Calculated properties

SnGeO2 (P4/nmm) ((001) in-plane biaxial strain of -0.75%) was studied in HSE06@PBE, where its calculated band gap equals 1.44 eV. Within DFT-HSE06, Ga3InTeSe3 (P3m1) ((0001) in-plane biaxial strain of +3%) (remark: doubtful: the gap is so narrow that the bands may be crossed or inverted) is found to have a calculated Eg (direct) of 0.167 eV. Within DFT-HSE06, a sheet of ZrSnS4 (on the lattice of ZrSnSe4) is found to have a calculated Eg (direct) of 1.690 eV. Within PBE+D3(BJ), LiAsO2 (lithium metaarsenite) (R-3m) is found to have an E_f of -1.26 eV per atom. Within DFT-PBE, RbI (rubidium iodide) (P6_3/mmc) (P = 1 GPa, initial structure: wurtzite) is found to have a mass density of 3.019 g cm⁻³, a mean NN distance of 3.533 Å and a minimum Rb–neighbor distance d_min of 3.533 Å. Measurements on RbI (NaCl type, Fm-3m) at ambient pressure find a density of 3.55 g/cm³. FePt3Si4 (R3) was studied in DFT-PBE (remark: doubtful: it includes the strain energy of another functional's geometry), where its E_f equals -0.36 eV per atom. Within rev-vdW-DF2, NiFBr (R3m) is found to have an E_f of -1.02 eV per atom. Within DFT-r2SCAN, EuBi3 (P4/mmm) (-1.5% biaxial strain in the (001) plane) is found to have a DOS within ~0.4 eV of EF of 0.886 states/eV per atom and a largest single-site spin moment (m_max) of 6.878 Bohr magnetons. Ca2Si3C (R32) (uniaxial ε_[1-100] = +2.4%, ε⊥ = 0) was studied in DFT-PBE, where its mean NN distance equals 2.315 Å, its shortest bond length from Si to its first coordination sphere equals 1.976 Å and its largest Si–ligand distance in the first coordination shell equals 1.985 Å. chalcopyrite zinc germanium diphosphide ((001) in-plane biaxial strain of -1%) was studied in DFT-PBE, where its hole effective mass (harmonic mean over directions) equals 0.184 mₑ, its E(ε) − E(0) equals 1.670 meV/atom and its mean biaxial stress (tension positive) equals -1.263 GPa. When unstrained ZnGeP2 (I-42d) is measured, the hole mass is 0.5 m_e (260 to 430 K, transport). Within SevenNet-l3i5+D3(BJ) (machine-learned potential), SnTiBa2O6 (Amm2) ([001] axis strained uniaxially by +2%) is found to have a V/N of 14.0 Å^3/atom. Within TASK, cubic cesium tribromogermanate is found to have a calculated band gap of 0.99 eV. Within RPBE, lonsdaleite (C) (P63/mmc) (-4.5% biaxial strain in the (10-10) plane) is found to have a calculated band gap of 2.91 eV. In the lab, unstrained C (diamond, Fd-3m) shows a band gap of 5.3 eV (298 K). Y4GaN5 (R3m) was studied in DFT-PBE, where its E_f equals -1.18 eV per atom. Within PET-MAD-S 1.6 (machine-learned potential), ZnMgSe2 (Cm) ((100) in-plane biaxial strain of +1.6%) is found to have a V/N of 25.0 Å^3/atom. Within DFT-PBEsol, WZrRb2Cl6 (P-3m1) is found to have a lowest zone-centre optic mode frequency (negative when imaginary) of -116.1 cm⁻¹. rutile (titanium(IV) oxide) was studied in SevenNet-l3i5 (machine-learned potential), where its V/N equals 10.7 Å^3/atom. In the lab, it shows a volume of 10.39 Å³/atom (diffraction). AuNiMn2 (P4/mmm) was studied in PET-OMat-S (machine-learned potential), where its lowest zone-centre optic mode frequency (negative when imaginary) equals 92.78 cm⁻¹. MoRe3O12 (P4/mmm) was studied in PET-OMat-S (machine-learned potential), where its isotropic shear modulus μ (Hill approximation) equals 107.5 GPa, its Young's modulus E in the Hill approximation equals 278.1 GPa, its isotropic Poisson ratio (VRH) equals 0.294, its vL (polycrystal) equals 7.566 km/s, its speed of sound (shear waves, polycrystal) equals 4.089 km/s and its Debye temperature ΘD from the average sound velocity equals 568.3 K. Within DFT-PBEsol, gamma-copper monobromide (F-43m) (remark: doubtful) is found to have a bulk modulus B0 of 55 GPa. In the lab, it shows a bulk modulus of 38.7 GPa. Within PET-OMat-S (machine-learned potential), CuRuTi2 (P4mm) is found to have an isotropic shear modulus μ (Hill approximation) of 60.89 GPa, a Young's modulus E in the Hill approximation of 161.1 GPa, a single-crystal elastic constant C11 of 203.7 GPa, a single-crystal elastic constant C12 of 135.5 GPa, a single-crystal elastic constant C13 of 119.5 GPa and a single-crystal elastic constant C33 of 209.3 GPa. α-gallium sesquioxide (R-3c) ([0001] axis strained uniaxially by +2%) was studied in DFT (LDA), where its calculated band gap equals 2.58 eV. In experiments on unstrained Ga2O3 (α, corundum, R-3c), the band gap is 5.1 eV. Within DFT-r2SCAN, K5RbI6 (C2/m) is found to have a hole effective mass (harmonic mean over directions) of 1.103 mₑ. fcc Ir (Fm-3m) was studied in PET-OMAD-S (machine-learned potential), where its bulk modulus B0 equals 386 GPa. In the lab, it shows a bulk modulus of 355 GPa (fcc).